Calculated properties

1. VRh (space group P4/mmm): BEEF-vdW cell volume per atom 13.8 Å³/atom; vs measured: volume 13.58 Å³/atom (diffraction)
2. Mo₂Ag₂O₇ (space group No. 2), ε_biax = +2% in the (100) plane: GW (G₀W₀@r2SCAN) computed band-gap energy 3.72 eV; vs measured: unstrained Mo2Ag2O7 (P-1): band gap 2.63 eV (diffuse reflectance)
3. TiGa2 (space group Cmmm), +2.4% uniaxial strain along [010]: r2SCAN-L density of electronic states g(E) within roughly 0.2 eV on either side of the Fermi level 0.442 states/eV per atom
4. VBaNaF₆ (space group No. 149), ε_biax = +0.5% in the (0001) plane: LDA net magnetization 0.22 μB per atom
5. Ru₃Ir₃Nb₂ (space group No. 164): MS1 density of electronic states g(E) within roughly 0.4 eV on either side of the Fermi level 0.925 states/eV per atom
6. NbS₂, two-dimensional structure, uniaxially strained in-plane by +2%, normal to a shortest lattice vector, remaining dimensions unchanged: GFN1-xTB (tight binding) density of electronic states g(E) within roughly 0.2 eV on either side of the Fermi level 1.219 states/eV per atom, ΔE vs. the undeformed cell 1.991 meV atom⁻¹, uniaxial stress (tension positive) 0.827 N/m
7. K₂H₂Te (space group No. 15): PBEsol lowest optical phonon frequency at Γ (imaginary shown as negative) -88.56 1/cm, mean high-frequency relative permittivity 3.657, n_avg (long-wavelength limit, mean over directions) 1.912
8. Ni₃As₂Te₂ (space group No. 12): PBEsol+DMFT largest lasting magnetic moment of any d shell in the paramagnetic regime 0.085 Bohr magnetons, largest equal-time local magnetic moment of any d shell 1.006 Bohr magnetons, quasiparticle mass enhancement 1/Z 1.208